Ga2NBr (#187) / rVV10 / average electron effective mass: 0.81 mₑ
TiSiO4 (#216) / LDA+U / average volume per atom: 21 Å3/atom
CuAu-ordered Al0.5Ga0.5N, +1% isotropic strain within the (001) plane / GGA-PBEsol / frequency of the lowest Γ-point optical mode (negative values denote imaginary frequencies): 254.3 1/cm
HgGeSe2 (Pmn21), -2.4% biaxial strain in the (001) plane / GGA-PBEsol / average in-plane stress (tensile positive): -0.392 GPa
LuGdTe2 (lutetium gadolinium telluride) (#166) / LDA (VWN) / net magnetization: 1.7 Bohr magnetons per atom
marcasite-type RuAs2 / GGA-PBE / shear modulus (VRH average): 104.9 GPa / Young's modulus E in the Hill approximation: 254.6 GPa
Ta5SbAs3 (#8), +2% isotropic strain within the (001) plane / CHGNet 0.3.0 (machine-learned potential) / average volume per atom: 20 Å3/atom
4H-SiC / DFT-LDA / ΔE (vs. P3m1 phase): 0.03 meV/atom
Ni2PAs (Amm2), +4.5% uniaxial strain along [010] / PET-OMat-S (machine-learned potential) / strain-induced change in total energy: 11.03 meV/atom / σ (uniaxial, tension positive): 6.153 GPa
Sc2Ge2S5, sheet / GGA-PBEsol / reciprocal of the direction-averaged inverse hole effective mass: 0.965 mₑ
YLuO3 (yttrium lutetium oxide) (#156), keeping the LaLuO3 lattice / GGA-PBEsol / frequency of the lowest Γ-point optical mode (negative values denote imaginary frequencies): 102.0 1/cm / relative permittivity ε_r (electronic contribution, averaged over directions): 4.422 / orientationally averaged refractive index in the long-wavelength limit: 2.103 / n_e − n_o: -0.021
beta-HgS (F-43m) / HSE / theoretical lowest direct band-gap energy E_dir: 0.423 eV; vs experiment: HgS (F-43m): optical gap 0.54 eV (film, absorption edge from transmission and reflection)
In3GaP4 (Cm), +0.5% biaxial strain in the (100) plane / GGA-PBE / theoretical lowest direct band-gap energy E_dir: 0.459 eV; vs experiment: In0.75Ga0.25P (P63mc): band gap 1.6 eV (nanostructure, 10 K, photoluminescence assigned to band-to-band emission)
CoNiIn intermetallic (#156), +2% isotropic strain within the (0001) plane / GGA-PBEsol / average volume per atom: 14 Å3/atom
PbZrO3 (I4/mcm) / GGA-PBEsol / reciprocal of the direction-averaged inverse hole effective mass: 0.728 mₑ
ordered Cd0.5Zn0.5Se0.5Te0.5 (#160) / GGA-PBEsol / frequency of the lowest Γ-point optical mode (negative values denote imaginary frequencies): 37.97 1/cm